[r²SCAN] ScNbO4 (space group I4_1/amd): ρ_calc = 4.280 g/cc, average distance from each atom to its closest neighbor = 1.882 Å, unit-cell parameter a = 6.895 Å, unit-cell edge length c = 6.589 Å, mean bond length between the Sc site and its 8 nearest neighbours = 2.312 Å
[GW (G0W0@r²SCAN)] orthorhombic BaSi2, +3.6% biaxial strain in the (100) plane, other dimensions held: calculated lowest direct bandgap = 1.649 eV [expt.: BaSi2 (Pnma): smallest direct gap 1.39 eV (film, 500 nm, 295 K, direct absorption edge from photocurrent spectrum)]
[MACE-MPA-0 (machine-learned potential)] Ba2GaO3Br (space group P4/nmm) (remark: doubtful: the cell is unstable against strain in DFT): K0 = 24 GPa
[r²SCAN] CaRhPdGe2 (space group I-4m2): DOS within ~0.2 eV of EF = 0.530 states/eV per atom, isotropic shear modulus μ (Hill approximation) = 42.66 GPa, Hill-averaged Young's modulus = 112.7 GPa, C11 = 153.4 GPa, C12 = 63.93 GPa, C13 = 87.46 GPa
[PBEsol+SOC] Hf2WV2Se10 (space group P-3m1): DOS within ~0.4 eV of EF = 0.529 states/eV per atom, maximum spin magnetic moment on a single atom = 1.252 Bohr magnetons, maximum absolute site-resolved orbital moment m_orb = 0.018 Bohr magnetons
[PBEsol+SOC] Ru4IrCo (space group P3m1): total magnetic moment per atom = 0.20 μ_B/atom
[HSE06] KLiMoO4 (space group I-4), on the lattice of KLiCrO4: calculated lowest direct bandgap = 6.334 eV
[HSE06] K2ZrTiO6 (space group Cm): shortest center-to-vertex distance in the O coordination polyhedron = 1.438 Å, longest O bond length in the first coordination shell = 2.121 Å
[MACE-MPA-0 (machine-learned potential)] Ti2Ni6B (space group Fm-3m): aggregate compressional wave velocity VP = 5.465 km s⁻¹, vt (polycrystal) = 1.935 km s⁻¹, θD from the mean sound velocity = 292.0 K
[PBEsol] AsNO (space group I212121): K0 = 40 GPa
[MS0] Sn5Pb3Si2 (space group Imm2): calculated band gap = 0.00 eV
[r²SCAN+D3(BJ)] C6H3Cl3 (space group C2/c): mean atomic volume = 14.5 Å^3/atom
[PET-OMat-S (machine-learned potential)] Zr4TaN4 (space group I4/m), +3% biaxial strain in the (001) plane, other dimensions held: E_strain = 35.37 meV atom⁻¹, mean biaxial stress (tension positive) = 13.56 GPa
[HSE06] MgCd5Se6 (space group P-62m): formation energy per atom = -0.76 eV per atom
[PBEsol] MgZn3Se4 (space group P-4m2): θD from the mean sound velocity = 261.3 K
[r²SCAN] Mo2Si (space group P-31m), +0.75% biaxial strain in the (0001) plane: strain perpendicular to the (0001) plane = -0.896 %